Computed values

Q: What does hybrid DFT (HSE06) give for monoclinic In2Zn2Au2Sc3 (Cm, No. 8) (on the lattice of Sc3Au2Al2Zn2)?
A: The calculated energy band gap is 0.00 eV.

Q: What does DFT (r2SCAN) give for trigonal Ga6P2AsSb3 (P3m1, No. 156)?
A: The length of lattice vector a is 4.128 Å, the cell length c is 20.24 Å, the crystal density is 5.119 g/cm^3, the average nearest-neighbour interatomic distance is 2.471 Å, the minimum first-shell distance around Ga is 2.353 Å and the distance from Ga to its farthest first-shell neighbor is 2.659 Å.

Q: What does PET-OMat-S (machine-learned potential) give for tetragonal AgIn2Sb (P4/mmm, No. 123) (remark: doubtful: it relaxed to a cell whose proportions differ from the given one's by over 8%)?
A: The compression modulus is 51 GPa.

Q: What does DFT (r2SCAN) give for tetragonal CrLiKO4 (I-4, No. 82)?
A: The E_f is -2.07 eV per atom.

Q: What does rSCAN give for orthorhombic PbSnSi6C4Ge4 (Amm2, No. 38)?
A: The calculated energy band gap is 0.00 eV.

Q: What does hybrid DFT (HSE06) give for Zr6RuIn2 (P-62m) (remark: without LO-TO splitting)?
A: The highest Γ-point phonon frequency is 199 cm⁻¹.

Task: estimate the r2SCAN+D3(BJ) result for triclinic C3H6N8 (P-1, No. 2).
Answer: mean atomic volume 8.3 Å3/atom
Measurements on it find a volume of 8.57 Å³/atom (150 K, diffraction).

Q: What does HLE17 give for rhombohedral CdNaI3 (R-3, No. 148) (remark: doubtful)?
A: The direction-averaged hole mass m_h (harmonic mean) is 1.385 m_0.

Q: What does r2SCAN-L give for rhombohedral AlIn2NiO6 (R3, No. 146)?
A: The net spin moment is 0.10 Bohr magnetons per atom.

Q: What does hybrid DFT (HSE06) give for tetragonal SnAu5Sb (P4/mmm, No. 123) (remark: doubtful: it includes the strain energy of another functional's geometry)?
A: The E_f is 0.04 eV per atom.

Q: What does DFT (r2SCAN) give for Sc3RhGaAl2SnGe (Imm2)?
A: The mean atomic volume is 18.3 Å3/atom.

Task: estimate the HISS+SOC result for triclinic C8H5BrN2O6 (P-1, No. 2).
Answer: calculated energy band gap 4.09 eV